First-principles data

As measured, Fe2O3 (corundum, R-3c) has a smallest direct gap of 2.58 eV (photoelectrochemical spectral response). Calculations on post-perovskite Fe2O3 in Cmcm with r2SCAN+U yield a calculated lowest direct bandgap of 1.89 eV.
With r2SCAN, we obtain for K9Pb in P63/m a crystallographic density Dx of 1.39 g/cm^3, an energy relative to competing phases of 70 meV atom⁻¹, a cohesive energy Ec of 1.05 eV/atom and a N(EF) of 0.37 per eV per atom.
With r2SCAN, we obtain for La3PtAu2As3 in P3m1 a crystallographic density Dx of 8.66 g/cm^3, an energy relative to competing phases of 274 meV atom⁻¹, a cohesive energy Ec of 4.70 eV/atom and a N(EF) of 0.07 per eV per atom.
With r2SCAN+rVV10, we obtain for Nb4Ru2C in P4/mmm, no. 123 a heat of formation of -0.33 eV/atom.
Calculations on YMn4Au3 in P4/mmm with r2SCAN yield a heat of formation of -0.46 eV/atom.
With r2SCAN, we obtain for GdFeB4 in Cmmm a volume per atom of 9.8 Å³ per atom.
With r2SCAN+U+rVV10, we obtain for serrabrancaite (MnPO4·H2O) a crystallographic density Dx of 3.19 g/cm^3 and an energy relative to competing phases of -36 meV atom⁻¹.
With HSE06, we obtain for OsInGa2 in Pmn21, no. 31 a calculated bandgap of 1.04 eV.
In the lab, Ba2SiO4 (Pnma) shows a volume of 15.84 Å³/atom (diffraction). With HSE06, we obtain for orthorhombic Ba2SiO4 in Pnma a volume per atom of 16.0 Å³ per atom.
With PBE, we obtain for LuIr8 in I4/mmm, no. 139 a volume per atom of 15.3 Å³ per atom.
Calculations on AgCuMnTe2 in Cc, no. 9 with r2SCANh yield a calculated bandgap of 1.89 eV.
Calculations on Li2BeO2 in Ibam, no. 72 with HSE06 yield a calculated lowest direct bandgap of 8.23 eV.
Calculations on Th4BC3 in Pm-3m, no. 221 with r2SCAN yield a heat of formation of -0.29 eV/atom.
With PBE0, we obtain for Ba2NiPoO6 in Fm-3m, no. 225 a magnetic moment per atom of 0.00 Bohr magnetons per atom.
Calculations on RbKNaTe3 in Amm2, no. 38 with HSE06 yield a calculated lowest direct bandgap of 1.50 eV.
With PBE, we obtain for La3Ni4Zn4 in Immm, no. 71 a crystallographic density Dx of 7.32 g/cm^3, an energy relative to competing phases of 28 meV atom⁻¹, a cohesive energy Ec of 3.65 eV/atom and a N(EF) of 0.60 per eV per atom.
Calculations on Ca3Fe2O5Br2 in Imm2 with r2SCAN+U yield a site magnetic moment (max.) of 3.77 μ_B, a μ_0M_s of 0.00 T and an energetic preference for ferromagnetism over the lowest-lying alternative ordering of -305 meV per magnetic atom.
Calculations on Zn3NiO4 in Cm with r2SCAN+U yield a crystallographic density Dx of 5.65 g/cm^3.
With HSE06, we obtain for RaCdBr4 in I41/a, no. 88 a calculated bandgap of 4.36 eV.
With r2SCAN+rVV10, we obtain for AgPtF6 in P-1, no. 2 a volume per atom of 13.1 Å³ per atom.
Calculations on ZrNbBe4 in F-43m, no. 216 with r2SCAN yield a site magnetic moment (max.) of 0.81 μ_B, a μ_0M_s of 0.00 T, a spin polarization ratio at the Fermi energy (absolute value) of 0.0 % and an energetic preference for ferromagnetism over the lowest-lying alternative ordering of -3 meV per magnetic atom.
With HSE06, we obtain for CsScO2 in P63/mmc, no. 194 a calculated bandgap of 3.80 eV.
With PBE, we obtain for Rb2CaOsO6 in Fm-3m a crystallographic density Dx of 5.39 g/cm^3, an energy relative to competing phases of -15 meV atom⁻¹ and a cohesive energy Ec of 4.77 eV/atom.
Calculations on BeGaAsTe in Pca21, no. 29 with r2SCAN yield a magnetic moment per atom of 0.00 Bohr magnetons per atom.
Experiment gives LiMnAs (P4/nmm) a volume of 18.72 Å³/atom (diffraction). Calculations on LiMnAs in P4222, no. 93 with r2SCAN yield a volume per atom of 17.9 Å³ per atom.
With r2SCAN, we obtain for SrZnIn in P63/mmc a magnetic moment per atom of 0.00 Bohr magnetons per atom.
Calculations on RbLa2FeTe5 in I4/mcm, no. 140 with PBE yield a crystallographic density Dx of 5.73 g/cm^3, an energy relative to competing phases of 128 meV atom⁻¹, a cohesive energy Ec of 3.95 eV/atom and a N(EF) of 0.14 per eV per atom.
In experiments on BaFeO2.5 (monoclinic vacancy-ordered perovskite, P21/c), the ordered moment is 4.2 μB (for Fe, 300 K, neutron powder diffraction). Calculations on Ba2Fe2O5 (dibarium ferrite) in I4/mmm, no. 139 with r2SCAN+rVV10 yield a site magnetic moment (max.) of 3.49 μ_B, a μ_0M_s of 0.00 T and an energetic preference for ferromagnetism over the lowest-lying alternative ordering of -301 meV per magnetic atom.
With r2SCAN, we obtain for MnCoGa2 in I4/mmm, no. 139 a crystallographic density Dx of 8.04 g/cm^3, a cohesive energy Ec of 3.57 eV/atom and a N(EF) of 0.34 per eV per atom.
Calculations on NaMn2O4 in C2/m with r2SCAN+U (remark: the magnetic order is undecided) yield a site magnetic moment (max.) of 3.10 μ_B, a μ_0M_s of 1.08 T, a spin polarization ratio at the Fermi energy (absolute value) of 100 % and an energetic preference for ferromagnetism over the lowest-lying alternative ordering of 1 meV per magnetic atom.
With r2SCAN, we obtain for K2CN2 (potassium cyanamide) in C2/m, no. 12 a heat of formation of -0.60 eV/atom.
Calculations on Cs3Rb2Br2Cl3 in P4/mmm, no. 123 with r2SCAN+rVV10 yield a heat of formation of -2.19 eV/atom.